First-principles data

B2 strontium telluride by DFT (LDA) => median ħω of optical transitions 4.066 eV, hole conductivity effective mass (directional harmonic mean) 0.261 m_0
AgIn2F7 (R-3m), -0.75% uniaxial strain along [0001] by hybrid DFT (HSE06) => calculated lowest direct bandgap 2.820 eV, strain energy per atom 0.369 meV per atom, longitudinal stress in uniaxial tension (+) or compression (−) -0.836 GPa
orthorhombic BiMoTi2Zr4 (Amm2) by DFT-PBEsol (remark: without LO-TO splitting) => highest Γ-point phonon frequency 231 cm^-1
rhombohedral Lu6MoO12 by PET-OMAD-S (machine-learned potential) => volume 12.8 Å³/atom
tetragonal cesium superoxide (I4/mmm) by PET-OMat-S (machine-learned potential) (remark: without LO-TO splitting) => highest Γ-point phonon frequency 1158 cm^-1; vs expt.: highest zone-centre phonon 1137 cm⁻¹ (300 K, Raman)
cubic OTiZr3 (Pm-3m) by AM05 => calculated band-gap energy 0.00 eV
monoclinic O8Si3Sn (C2) by MACE-MPA-0 (machine-learned potential) => lowest ω_opt(Γ) (< 0 if imaginary) 56.17 cm^-1
trigonal CoSb2O6 (cobalt antimonate) (P-31m) by N12 (remark: without LO-TO splitting) => highest Γ-point phonon frequency 655 cm^-1